Computed values

Experiment gives BaTiO3 (Pm-3m) a volume of 12.87 Å³/atom (diffraction).
Q: What does r²SCAN give for cubic barium titanate (Pm-3m)?
A: The V/N is 12.9 A^3/atom.

Q: What does GFN1-xTB (tight binding) give for ZrTi5N6 (C2/m)?
A: The V/N is 9.2 A^3/atom.

Task: estimate the PBEsol result for SnGeN2 (Ima2) (-1.5% (001) biaxial strain).
Answer: V/N 13.4 A^3/atom

Task: estimate the LDA result for B2CS (R3m).
Answer: V/N 8.8 A^3/atom

Task: estimate the PBE+D3(BJ) result for WSSe (P-6m2) (+0.8% (0001) biaxial strain).
Answer: V/N 18.8 A^3/atom

Q: What does PBE give for Ta2NbBiO10 (Amm2)?
A: The V/N is 18.1 A^3/atom.

Q: What does PBE give for ScGaO3 (R-3)?
A: The V/N is 11.0 A^3/atom.

In experiments on unstrained Ga2O3 (C2/m), the volume is 10.44 Å³/atom (273 K, diffraction).
Q: What does SevenNet-0+D3(BJ) (machine-learned potential) give for β-gallium oxide (+1% [010] uniaxial strain)?
A: The V/N is 10.8 A^3/atom.

As measured, BiI (C2/m) has a volume of 39.78 Å³/atom (diffraction).
Task: estimate the r2SCAN+D3(BJ) result for BiI (bismuth monoiodide) (Fm-3m).
Answer: V/N 37.0 A^3/atom

As measured, LiAlO2 (P41212) has a volume of 10.52 Å³/atom (diffraction).
Task: estimate the rigid-ion Morse (force field) result for LiAlO2 (lithium aluminate) (P4_12_12).
Answer: V/N 10.0 A^3/atom

Q: What does MACE-MPA-0 (machine-learned potential) give for TiVO4 (Cmmm)?
A: The V/N is 10.6 A^3/atom.

Q: What does LAK give for HfAgGe (P-62m) (2 GPa)?
A: The V/N is 18.4 A^3/atom.

Task: estimate the PBEsol result for CoNi3 (R-3m) (+3% biaxial strain in the (0001) plane).
Answer: V/N 10.8 A^3/atom

Q: What does GFN1-xTB (tight binding) give for In5P3As2 (R3m) (+2.4% (0001) biaxial strain)?
A: The V/N is 27.9 A^3/atom.

Q: What does PET-MAD-S 1.6 (machine-learned potential) give for LaSc2F9 (Cmmm)?
A: The V/N is 19.4 A^3/atom.

Task: estimate the PBEsol result for wurtzite gallium antimonide (P6_3mc) (input geometry: Cmc2_1, No. 36).
Answer: V/N 28.5 A^3/atom